DFT results

Crystal & Symmetry & Method & Result & observed \\
\hline
Ga3B2As4Sb & R3m, rhombohedral & r2SCAN & density 5.410 g/cm^3; average distance from each atom to its closest neighbor 2.249 Å; a-axis lattice constant 3.828 Å; unit cell dimension c 47.32 Å; average B-site bond length (4 nearest neighbors) 2.257 Å & - \\
RuRh4Al5 & P4/mmm, tetragonal & SevenNet-0 (machine-learned potential) & volume 14 Å³/atom & - \\
Nb3V2Cr & P2/m, monoclinic & HSE06 & D(E) averaged from about 0.4 eV below to about 0.4 eV above EF 0.874 states/eV per atom & - \\
NaS & R3m & PBEsol & volume 22 Å³/atom & NaS (R-3m): volume = 26.23 Å³/atom (diffraction) \\